Crystal & Symmetry & Case & Functional & Remark & Result & measured \\
\hline
SrCaF$_2$ & R-3m, rhombohedral & oxygen-on-fluorine substitution, 25% O doping & vdW-DF-cx & doubtful: the average over energy may be far from the value at the Fermi level itself, and can even change the other way & electronic density of states near the Fermi level (within about 0.4 eV) 0.262 states/eV per atom & - \\
chalcopyrite zinc tin phosphide & I-42d, tetragonal & selenium-on-tin substitution, 1-in-10 replacement & r2SCAN meta-GGA & - & ΔE$_{sub}$ 2.56 eV & - \\
Ca$_5$S$_4$Se & C2/m, monoclinic & - & MACE-MPA-0+D3(BJ) (machine-learned potential) & - & lowest q = 0 optical phonon frequency ν$_{opt}$ (minus sign if imaginary) 97.27 cm-1 & - \\
Ru2FeAl & R-3m & Hf substituting for Fe, 1 in 8 & DFT (PBEsol) & - & electronic density of states near the Fermi level (within about 0.4 eV) 0.676 states/eV per atom; spin polarisation of the electronic states near the Fermi level 3.08 %; net spin magnetisation per cell 3.1 μ_B; highest spin moment of any atom 2.721 μ_B & - \\
SrMg$_2$Zn$_2$In$_2$ & R-3m, rhombohedral & - & r2SCAN meta-GGA & - & electronic density of states near the Fermi level (within about 0.4 eV) 0.281 states/eV per atom & - \\
In$_3$Bi$_3$TeSe$_5$ & Cm, monoclinic & - & MACE-MPA-0 (machine-learned potential) & - & V/N 31.5 Å3/atom & - \\
Zn$_2$Ge$_3$O$_8$ & C2/m, monoclinic & - & rigid-ion Morse (force field) & without LO-TO splitting & ω$_{max}$(Γ) 905 cm-1 & - \\
KPtO$_6$I(11-20) surface & P312, trigonal & t$_{film}$ = 5.2 Å & r2SCAN meta-GGA & - & VBM depth below vacuum 6.26 eV & - \\
Ge4C & P-1 & Ga substituting for Ge (site 1 of 4), 1 in 24 & r2SCAN meta-GGA & - & electronic density of states near the Fermi level (within about 0.4 eV) 0.095 states/eV per atom & - \\
sodium orthotitanate (Na$_4$TiO$_4$) & P-1, triclinic & neutral hydrogen in an interstitial position, 36-atom supercell, elemental reference states & rVV10 & doubtful: it includes the strain energy of another functional's geometry & defect formation energy 1.73 eV & - \\
TiTaNbRh & P4mm, tetragonal & - & DFT (PBEsol) & - & elastic tensor component C$_{13}$ 143.3 GPa; elastic tensor component C$_{33}$ 294.2 GPa; elastic tensor component C$_{44}$ 85.26 GPa; Voigt-Reuss-Hill Poisson ratio ν$_{VRH}$ 0.342; isotropic aggregate V$_P$ 5.158 km s⁻¹; transverse elastic wave velocity in the polycrystal 2.529 km s⁻¹ & - \\
Pd4CuSn & C2/m & neutral Pd vacancy (next to 2 Cu, 7 Pd and 3 Sn), 36-atom cell & HISS & - & electronic density of states near the Fermi level (within about 0.4 eV) 0.274 states/eV per atom & - \\
Cs$_2$AuH$_5$(100) surface & I4mm, tetragonal & t$_{film}$ = 15.5 Å & DFT (PBEsol) & - & VBM depth below vacuum 3.12 eV & - \\
Hf$_4$AuC$_2$P(11-20) surface & P-6m2, hexagonal & t$_{film}$ = 6.6 Å & HSE06 hybrid DFT & - & electronic density of states near the Fermi level (within about 0.2 eV) 0.398 states/eV per atom & - \\
Sn$_2$Te$_3$ & Pnma, orthorhombic & two-dimensional structure, 1-layer-thick film & HSE06 hybrid DFT & - & calculated minimum vertical band gap 0.540 eV & - \\
CePd2Ge2 & I4/mmm & - & DFT (PBEsol) & - & electronic density of states near the Fermi level (within about 0.4 eV) 2.072 states/eV per atom; spin polarisation of the electronic states near the Fermi level 38.21 %; highest spin moment of any atom 0.501 μ_B & ordered moment 0.85 μB (ThCr2Si2-type tetragonal, powder, for Ce, 1.8 K, neutron diffraction) \\